First-principles data

compound; space group; system; theory; remark; result; observed
tetragonal Pt9 Ti2 Zn1; P4/mmm; neutral vacancy on the Pt sublattice (V(Pt)) (site 1 of 4), 24 atoms per supercell; hybrid DFT (HSE06); -; density of electronic states g(E) within roughly 0.4 eV on either side of the Fermi level 0.441 states/eV per atom; -
tetragonal As2 O2 Sr2 Zn3 (100) surface; I4/mmm; 8.1 Å thick; vdW-DF3-opt2; -; calculated minimum vertical band gap 0.226 eV; -
TaTiSi2; R-3m; (11-20) surface, 5.4 Å film; BLYP; doubtful: it includes the strain energy of another functional's geometry; surface energy 1.44 J/m2; -
orthorhombic In2 S4 Sc1; Imma; neutral Sc-on-In antisite defect (Sc(In)) (4-fold site), 28 atoms per supercell; optB86b-vdW; -; density of electronic states g(E) within roughly 0.4 eV on either side of the Fermi level 0.399 states/eV per atom; -
NaCl-type SrO; -; In replacing Sr (In(Sr)), site fraction 1/16; DFT (r2SCAN); -; "cell length a 5.157 Å; mean dopant-site bond length (CN = 6) 2.584 Å; atomic volume change ΔΩ/Ω_0 -0.716 %"; -
VGa3; I4/mmm; -; DFT (r2SCAN); -; formation energy per atom -0.19 eV atom⁻¹; -
Y2ZnMnO6; C2/m; -; hybrid DFT (HSE06); -; "calculated maximum gap around the Fermi energy 3.550 eV; calculated E_gap (HOMO-LUMO) 3.550 eV; highest spin magnetic moment among all atomic sites 2.729 μ_B"; -
orthorhombic Ge1 O4 Pb2; Fddd; -; BEEF-vdW; -; orientationally averaged effective hole mass (harmonic average) 1.031 m₀; -
K2Li2PbO4; C2/m; -; DFT (r2SCAN); -; formation energy per atom -1.65 eV atom⁻¹; -
monoclinic S3 Sb6 Se2 Te4; Cm; -; HSE06+D3; -; calculated energy gap 0.53 eV; -
monoclinic Co1 Mn1 Ni6 Pd2; C2; -; DFT-PBEsol; -; "crystallographic density D_x 9.772 g/cc; mean nearest-neighbor separation 2.435 Å; cell length a 4.353 Å; cell length b 12.80 Å; c 4.356 Å; lattice angle β of the conventional cell 108.1 deg"; -
Y8Al; I4/mmm; (100) surface, 10.4 Å film; DFT (r2SCAN); -; WF 3.05 eV; -
monoclinic Ba2 Bi1 Sb3; C2/m; -; DFT (r2SCAN); -; "density of electronic states g(E) within roughly 0.4 eV on either side of the Fermi level 0.414 states/eV per atom; shear modulus (VRH average) 4.73 GPa; aggregate Young's modulus Y (VRH) 13.61 GPa; ν (Hill average) 0.437; longitudinal wave velocity of the polycrystalline aggregate 2.485 km s⁻¹; shear sound speed (polycrystalline) 0.829 km s⁻¹"; -
monoclinic ordered Cd0.4Zn0.6S; Cm; -; PBE0-1/3; -; "calculated maximum gap around the Fermi energy 3.950 eV; calculated E_gap (HOMO-LUMO) 3.950 eV"; -
tetragonal Si2 Ti2 V1 (100) surface; P4/mbm; 6.4 Å thick; DFT (LDA); doubtful; WF 4.26 eV; -
Ga4SeSTe4; Cm; -; DFT (r2SCAN); -; "avg. distance from Se to its 2 NNs 2.354 Å; avg. distance from S to its 2 NNs 2.232 Å"; -
chalcopyrite AgAlSe2; I-42d; Sc substituting for Al, 1 in 10; hybrid DFT (HSE06); -; substitution energy -1.53 eV; -
hexagonal Ge6 Mn6 Y1; P6/mmm; -; PBEsol+DMFT; -; "largest local d moment surviving at long times in the paramagnet 1.951 μ_B; largest unscreened (instantaneous) d-shell local moment 2.646 μ_B"; -
geikielite (MgTiO3); R-3; Fe replacing Mg (Fe(Mg)), site fraction 1/8; DFT (r2SCAN); doubtful: the run may have ended in a false, metastable or unconverged electronic or spin state; "calculated maximum gap around the Fermi energy 2.098 eV; calculated E_gap (HOMO-LUMO) 0.000 eV"; undoped MgTiO3 (R-3): band gap 3.7 eV (298 K)
FeSi-type RuSi; P213; -; MN12-SX; -; "calculated maximum gap around the Fermi energy 1.013 eV; calculated E_gap (HOMO-LUMO) 1.013 eV"; band gap 0.31 eV (activated resistivity)
rhombohedral Ag1 Ba1 Zn2 (11-20) surface; R3m; 11.2 Å thick; HISS; -; calculated energy gap 0.00 eV; -
rhombohedral F6 Ni1 Pd1; R-3; -; PBEsol+U; -; highest spin magnetic moment among all atomic sites 1.774 μ_B; -
hexagonal Ga3 Pd2 Sr1; P6/mmm; neutral vacancy on the Sr sublattice (V(Sr)), 36-atom supercell, referenced to the pure elements; PET-OMat-S (machine-learned potential); -; defect formation energy 2.78 eV; -
AlOCl; Pca21; sheet, 2 layers; r²SCAN+rVV10; -; orientationally averaged effective hole mass (harmonic average) 1.364 m₀; -